Calculated properties

Formula	Space group	Case	Functional	Calculated bandgap energy [eV]	lab value
tetragonal BaO3Ti	-	uniaxially strained by +0.8% along [001]	GW (G0W0@PBE)	3.35	BaO3Ti (P4mm): band gap 3.1 eV (undoped, approximate)
CdMgO3Zn	Cm	shear strain of +4.5% between the [010] and [001] directions	GGA-PBEsol	0.80	-
stishovite (O2Si)	P42/mnm	-	GGA-PBE	4.87	optical gap 8.75 eV (single crystal, 290 K, optical absorption threshold)
Na2SiMoO6	R3	on the lattice of Na2TiMoO6	HSE06 hybrid DFT	2.68	-
Mg2SnSiO6	R3	-	HSEsol	5.00	-
MoS4W	R3m	(0001) biaxial strain, ε = +2.4%	GFN1-xTB (tight binding)	0.51	Mo0.5W0.5S2 (R3m): band gap 2.2 eV (nanostructure, 1 layer, 295 K, scanning tunnelling spectroscopy)
KMgSb	P4/nmm	-1% biaxial strain in the (001) plane	GGA-PBE	1.25	-
wurtzite BP	-	-	GFN1-xTB (tight binding)	2.57	BP (zinc blende, F-43m): band gap 2.0 eV